DFT results

We ran CHGNet 0.3.0 (machine-learned potential) on Ba2ZrVS6 in P-3m1 (-1.5% biaxial strain in the (11-20) plane) and found that its E_strain is 1.693 meV per atom and its average of the two in-plane principal stresses (tension taken as positive) is -0.702 GPa. We ran PBE+D3(BJ) on a sheet of In8Te2Se5S and found that its conduction band minimum below the vacuum level is 4.23 eV. When Ba2CaSn3O9 in P-3m1 is calculated with SCAN, the calculated bandgap energy is 1.75 eV. When Bi2FeAlO6 in P4/mmm (at 3 GPa) is calculated with DFT (PBE), the volume is 11.0 A^3/atom. We ran DFT (PBEsol) on an ultrathin sheet of GeSb2SeTe3 (isotropic in-plane strain of -1.2%) and found that its effective mass of electrons is 0.10 m_e. We ran PBEsol+U on Mn2EuSb2 in P3m1 (at p = 6 GPa) and found that its total magnetic moment per atom is 1.41 μB/atom. When TaSiC2 in P-4m2 is calculated with DFT (PBE), the stiffness matrix element C13 is 138.1 GPa, the stiffness matrix element C33 is 325.2 GPa and the stiffness matrix element C44 is 68.05 GPa. We ran RPBE on HfAl2BaO6 in R32 and found that its effective mass of electrons is 0.57 m_e. When ordered In0.5Al0.5Sb in P-4m2 (+2.4% axial strain along [001] at fixed cross-section) is calculated with PBE+D4, the lowest q = 0 optical phonon frequency ν_opt (minus sign if imaginary) is 47.80 cm-1. When open-framework elemental silicon (Si24) is calculated with Tersoff (force field), the lowest q = 0 optical phonon frequency ν_opt (minus sign if imaginary) is 60.57 cm-1. We ran DFT (r2SCAN) on B1 tantalum(IV) carbide and found that its DOS within ~0.2 eV of EF is 0.304 states/eV per atom and its average electron speed at the Fermi level is 9.998 10⁵ m/s. When pyrite palladium diselenide (uniaxial strain ε = -1% along [111]) is calculated with PET-MAD-S 1.6 (machine-learned potential), the volume is 20.4 A^3/atom. Experimentally, unstrained PdSe2 (Pbca) has a volume of 21.20 Å³/atom (diffraction).